Simulation summary

CaYAgTe$_3$ (space group No. 62), 300 K
functional: r2SCAN+rVV10
lattice thermal conductivity (a): 1.0 W/(m K)
lattice thermal conductivity (b): 1.8 W/(m K)
lattice thermal conductivity (c): 1.2 W/(m K)

pyrochroite Mn(OH)$_2$
functional: r2SCAN+U+rVV10 and HSE06
highest polar longitudinal frequency: 3782 cm-1

Ba$_3$Sr$_2$Si$_2$N$_6$ (space group No. 15)
functional: HSE06
electronic permittivity: 5.03
refractive index: 2.24
birefringence: 0.031
reflectance below the gap: 0.147
electronic polarisability: 32.4 Å³ per formula unit

MgHf$_2$O$_5$ (space group No. 63), p-type carriers
functional: HSE06+SOC
Seebeck coefficient at 900 K (doping 1e+18 per cm³): 775 μV/K
Seebeck coefficient at 900 K (doping 1e+19 per cm³): 576 μV/K
Seebeck coefficient at 900 K (doping 1e+20 per cm³): 379 μV/K
Seebeck coefficient at 900 K (doping 1e+21 per cm³): 192 μV/K

Hg$_3$Te$_2$Cl$_2$ (space group No. 199)
functional: r2SCAN+rVV10
volume: 28.8 Å³/atom
lab value: volume = 29.01 Å³/atom (diffraction)

9R-BaMnO$_3$, 600 K
functional: r2SCAN+U
lattice thermal conductivity (a): 3.0 W/(m K)
lattice thermal conductivity (b): 3.0 W/(m K)
lattice thermal conductivity (c): 3.7 W/(m K)

BaCu$_2$SiS$_4$ (space group No. 23), p-type carriers
functional: r2SCAN+SOC
Seebeck coefficient at 300 K (doping 1e+18 per cm³): 438 μV/K
Seebeck coefficient at 300 K (doping 1e+19 per cm³): 245 μV/K
Seebeck coefficient at 300 K (doping 1e+20 per cm³): 88 μV/K
Seebeck coefficient at 300 K (doping 1e+21 per cm³): 21 μV/K

Sm$_2$SiO$_4$Se (space group No. 57), 2p core orbital of silicon, reference: silicon, in space group 227
functional: r²SCAN
binding energy from the valence band top: 101.40 eV
binding energy shift: 2.61 eV
initial state part of the shift: 0.84 eV
screening part of the shift: 1.77 eV

SrHg$_2$Sn$_2$ (space group No. 12)
functional: r2SCAN+SOC
remark: The undoped crystal's own electrons and holes change the coefficient by 10 μV/K or more up to 10²¹ per cm³ at 300 K, up to 10²¹ at 600 K and up to 10²¹ at 900 K, and the second set's often at heavier doping and lower temperature too. Those values, of which some even have their sign reversed, hang on the overlap, and on giving electrons and holes the same relaxation time. r2SCAN can close a real gap
undoped Seebeck coefficient with scattering by density of states (300 K): -3 μV/K
undoped Seebeck coefficient with scattering by density of states (600 K): -1 μV/K
undoped Seebeck coefficient with scattering by density of states (900 K): 0 μV/K

YAgZrS4 (space group Imma)
functional: HSE06
electronic permittivity: 6.53
refractive index: 2.56
birefringence: 0.101
reflectance below the gap: 0.191
electronic polarisability: 25.6 Å³ per formula unit

La2Hf2O5S2 (space group I4/mmm)
functional: r²SCAN
formation energy: -3.45 eV/atom

CaBe$_2$N$_2$ (space group No. 140), 600 K
functional: r²SCAN
lattice thermal conductivity: 8.2 W/(m K)
isotopically pure lattice thermal conductivity: 8.2 W/(m K)
lattice thermal conductivity in 100 nm grains: 7.6 W/(m K)
lattice thermal diffusivity: 2.4 mm²/s
isochoric heat capacity: 3.36 MJ/(m³ K)
heat capacity weighted anharmonic linewidth percent of frequency: 2.8

HfTiO$_4$ (space group No. 13)
functional: r²SCAN
highest mode slope: 3.5 cm-1/GPa
highest mode Gruneisen parameter: 0.79
bulk modulus: 179 GPa
lab value: HfTiO4 (columbite-type (alpha-PbO2), disordered cations, Pbcn): bulk modulus = 147 GPa (ceramic, 300 K, high-pressure x-ray diffraction)

BaAg$_2$TiSe$_3$S (space group No. 1), p-type carriers
functional: HSE06+SOC
Seebeck coefficient at 300 K (doping 1e+18 per cm³): 388 μV/K
Seebeck coefficient at 300 K (doping 1e+19 per cm³): 198 μV/K
Seebeck coefficient at 300 K (doping 1e+20 per cm³): 63 μV/K

CaThBr$_6$ (space group No. 51), CB electrons
functional: r2SCAN+SOC
remark: The electrons are so heavy that they may hop rather than move in bands, which the calculation assumes
Seebeck coefficient at 300 K (doping 1e+18 per cm³): -756 μV/K
Seebeck coefficient at 300 K (doping 1e+19 per cm³): -557 μV/K
Seebeck coefficient at 300 K (doping 1e+20 per cm³): -359 μV/K
Seebeck coefficient at 300 K (doping 1e+21 per cm³): -159 μV/K

RbBiTe$_2$ (space group No. 166), 300 K
functional: r2SCAN+rVV10
lattice thermal conductivity (a): 1.7 W/(m K)
lattice thermal conductivity (b): 1.7 W/(m K)
lattice thermal conductivity (c): 1.4 W/(m K)